When MnCo$_{5}$Al$_{4}$ (space group P4/mmm, no. 123) is calculated with DFT (r2SCAN), the average volume per atom is 11.4 Å^3/atom. When LaRh$_{3}$B$_{2}$ (space group P6/mmm, no. 191) is calculated with DFT (r2SCAN), the average volume per atom is 13.6 Å^3/atom. In the lab, it shows a volume of 13.63 Å³/atom (diffraction). We ran r²SCAN+rVV10 on Na3SI (space group Pnma) and found that its average volume per atom is 28.4 Å^3/atom. We ran DFT (r2SCAN) on Rb$_{2}$SiSb$_{2}$ (space group Ibam, no. 72) and found that its average volume per atom is 39.5 Å^3/atom. We ran r²SCAN+rVV10 on ZrBr (zirconium monobromide) (space group R$\bar{3}$m, no. 166) and found that its average volume per atom is 25.1 Å^3/atom. Experiment gives it a volume of 24.86 Å³/atom (diffraction). When Mg$_{5}$CdS$_{6}$ (space group C2/m, no. 12) is calculated with r²SCAN+rVV10, the average volume per atom is 18.0 Å^3/atom. When Ti$_{6}$GaSi (space group P$\bar{6}$m2, no. 187) is calculated with DFT (r2SCAN), the average volume per atom is 15.8 Å^3/atom. When Ac3Cu (space group Cmcm) is calculated with DFT (r2SCAN), the average volume per atom is 36.6 Å^3/atom. When Ti$_{2}$PbC (space group P6$_{3}$/mmc, no. 194) is calculated with DFT (r2SCAN), the average volume per atom is 15.6 Å^3/atom. When SrNbO3 (space group Pnma) is calculated with r²SCAN+rVV10, the average volume per atom is 13.0 Å^3/atom. In the lab, it shows a volume of 13.07 Å³/atom (diffraction). We ran r²SCAN+rVV10 on Y3Cu4Ge4 (space group Immm) and found that its average volume per atom is 17.9 Å^3/atom. When Sr3Ga2N4 (space group C2/c) is calculated with DFT (r2SCAN), the average volume per atom is 15.7 Å^3/atom. We ran DFT (r2SCAN) on CuPt-ordered GaAlAs2 (space group R3m) and found that its average volume per atom is 22.8 Å^3/atom. When Cu$_{2}$ZnGeTe$_{2}$S$_{2}$ (space group C2, no. 5) is calculated with DFT (r2SCAN), the average volume per atom is 22.5 Å^3/atom. When Ti$_{47}$MnIn$_{16}$ (space group Cm, no. 8) is calculated with DFT (r2SCAN), the average volume per atom is 18.2 Å^3/atom. We ran r²SCAN+rVV10 on HgIn$_{4}$Se$_{3}$ (space group Pmn2$_{1}$, no. 31) and found that its average volume per atom is 32.2 Å^3/atom. When KCuPdS$_{5}$ (space group P2$_{1}$/m, no. 11) is calculated with r²SCAN+rVV10, the average volume per atom is 20.7 Å^3/atom. When TlAsO3 (space group R-3) is calculated with DFT (r2SCAN), the average volume per atom is 16.8 Å^3/atom. We ran DFT (r2SCAN) on KHoO$_{2}$ (space group R$\bar{3}$m, no. 166) and found that its average volume per atom is 15.8 Å^3/atom. When GdMnAl$_{4}$ (space group Pmma, no. 51) is calculated with DFT (r2SCAN), the average volume per atom is 17.8 Å^3/atom. We ran SCAN on GeSiS4 (space group I-4) and found that its average volume per atom is 23.1 Å^3/atom. When YZrSn (space group P4/nmm) is calculated with r²SCAN+rVV10, the average volume per atom is 26.0 Å^3/atom. When Ag2AlBS4 (space group I-4) is calculated with DFT (r2SCAN), the average volume per atom is 18.6 Å^3/atom. When K2Cd6Sn3 (space group P-62m) is calculated with r²SCAN+rVV10, the average volume per atom is 28.2 Å^3/atom.